r²SCAN+rVV10 with HSE06 band edges run on MgHg3Te4 (P-43m), F on Te's site, in the growth that favours it most finished: formation energy with Fermi level in mid gap = 1.91 eV
r²SCAN+rVV10 run on Cs2PtCl4 (P4/mmm), (110) surface, ending in half a plane of Cs over Cl finished: outer atoms move out from slab middle (Cs) = -0.29 Å
r2SCAN run on orthorhombic Sr2BN2Cl (Pnma), (100) surface plane, Cl termination above Sr, from the bulk band edges finished: electron affinity = 1.01 eV
HSE06 run on tetragonal MgGa2SnAs4 (I-42m), (101) surface plane, As termination above Ga, As and Mg, from the bulk band edges finished: ionization energy = 5.52 eV
r²SCAN+rVV10 with HSE06 band edges run on rhombohedral InAlAs2 (R3m), Mg incorporated on the Al sublattice, Δμ at the growth limit of lowest defect ΔH_f finished: formation energy with Fermi level in mid gap = 0.05 eV
r2SCAN run on monoclinic CrRh2Se4 (C2/m), (20-1) surface plane, Se termination above Rh, Se and Cr finished: outer atoms move out from slab middle (Se) = -0.02 Å
r²SCAN with HSE06 band edges run on kesterite Ag2ZnGeS4 (I-4), Zn on the Ag site, 2a (0, 0, 0), allowed μ_i giving the lowest defect ΔH_f (remark: further charges may be stable) finished: formation energy with Fermi level at valence band top (charge +1) = -0.69 eV, formation energy with Fermi level at valence band top (charge -1) = 3.49 eV, formation energy with Fermi level at valence band top (charge -2) = 6.03 eV, formation energy with Fermi level at valence band top (charge -3) = 8.38 eV
r²SCAN with HSE06 band edges run on pseudocubic Si3P4 (P-43m), Ge on P's site, in the growth that favours it most finished: formation energy with Fermi level at valence band top (charge +3) = 1.51 eV, formation energy with Fermi level at valence band top (charge +2) = 0.89 eV, formation energy with Fermi level at valence band top (charge +1) = 0.52 eV, formation energy with Fermi level at valence band top (charge 0) = 1.04 eV, formation energy with Fermi level at valence band top (charge -1) = 2.11 eV
r²SCAN with HSE06 band edges run on monoclinic lead fluoride sulfate (C2/c), F vacancy (remark: further charges may be stable) finished: emission width at 300 K (hole capture at charge -1) = 0.56 eV
r²SCAN+rVV10 run on monoclinic Sc6Bi5Te (C2/m), (10-1) surface plane, Sc6Bi5Te termination above Sc6Bi5Te finished: surface energy = 0.63 J/m2
r²SCAN with HSE06 band edges run on chalcopyrite copper indium diselenide, Cu vacancy finished: transition level above valence band (0/-1) = 0.03 eV, transition level below conduction band (0/-1) = 0.72 eV
DD-RSH-CAM run on β-Ga2O3 (C2/m), Na on Ga's site, site 4i at 0.34 0 0.19 finished: transition level above valence band (0/-1) = 1.53 eV, transition level below conduction band (0/-1) = 4.20 eV, transition level above valence band (-1/-2) = 2.87 eV, transition level below conduction band (-1/-2) = 2.86 eV
HSE06 run on alpha-alumina, pair made of Ca incorporated on the Al sublattice and Mg incorporated on the Al sublattice finished: binding energy (positive if they attract) (Fermi level at mid-gap) = -0.48 eV, binding energy (positive if they attract) (Fermi level at the conduction band's bottom) = -0.48 eV, binding energy (positive if they attract) (between neutral defects) = 0.91 eV
r²SCAN+rVV10 run on TlCuSe (P4/nmm), (100) surface, ending in half a plane of TlCuSe over TlCuSe finished: surface energy = 0.35 J/m2
r2SCAN run on B-Ta2O5 (C2/c) finished: volume = 12.0 Å³/atom; vs experiment: Ta2O5 (Pmmm): volume 12.73 Å³/atom (diffraction)
HSE06 run on monoclinic RhSbAs (P2_1/c), H interstitial defect finished: transition level above valence band (+1/0) = 0.59 eV, transition level below conduction band (+1/0) = 0.00 eV